DFT results

## Li2SiO3 (Cmc21)
an optimally tuned hybrid results
theoretical bandgap energy: 9.32 eV

## MgS4Y2 (Cmc2_1)
r2SCAN results
heat of formation: -2.18 eV per atom

## Cs2SiF6 (Fm-3m)
PBE results
mean atomic volume: 20.9 Å³ per atom
experiment: volume 19.52 Å³/atom (diffraction)

## TaICl3 (Immm)
r²SCAN+rVV10 results
calculated density: 4.92 g/cm3
formation energy with respect to competing phases: 15 meV/atom
cohesive energy Ec: 4.10 eV per atom

## Rb2SnBr4 (Cmce)
r²SCAN+rVV10 results
theoretical bandgap energy: 1.37 eV

## La2MgO4 (Cmce)
r2SCAN results
r2SCAN electronic dielectric constant: 4.46

## Zr4PtSi2 (Cmmm)
r2SCAN results
calculated density: 7.77 g/cm3
formation energy with respect to competing phases: 239 meV/atom
cohesive energy Ec: 6.17 eV per atom
total density of states (TDOS) at EF: 0.65 per eV per atom

## Cl2In2SrTe2 (P3m1)
DD-r²SCANH with spin-orbit coupling results
smallest vertical gap relative to the band gap Eg, both from DD-r2SCANH: 0.00 eV

## F8Li2V3 (R-3m)
r²SCAN+rVV10 results
heat of formation: -3.04 eV per atom

## Al5Co3Gd4 (R-3m)
r2SCAN results
calculated density: 6.97 g/cm3
formation energy with respect to competing phases: 94 meV/atom
cohesive energy Ec: 4.37 eV per atom
total density of states (TDOS) at EF: 0.47 per eV per atom

## BaCu2O4 (Cmmm)
r²SCAN+rVV10 results
magnetization M: 0.00 μ_B/atom

## Al5Au2CuLa2 (Ibam)
r2SCAN results
calculated density: 7.11 g/cm3
formation energy with respect to competing phases: 8 meV/atom
cohesive energy Ec: 4.33 eV per atom
total density of states (TDOS) at EF: 0.41 per eV per atom